We ran MACE-MPA-0+D3(BJ) (machine-learned potential) on Al2InGa3As6 in Cm and found that its volume is 24 Å³ per atom.
We ran RPBE on cubic SrTiO3 in Pm-3m and found that its volume is 13 Å³ per atom. When it is measured, the volume is 11.91 Å³/atom (diffraction).
We ran DFT-PBEsol on YScAl<sub>2</sub>N<sub>4</sub> in No. 65 and found that its volume is 11 Å³ per atom.
We ran EAM (force field) on Co<sub>2</sub>AgCu<sub>2</sub> in No. 12 and found that its volume is 13 Å³ per atom.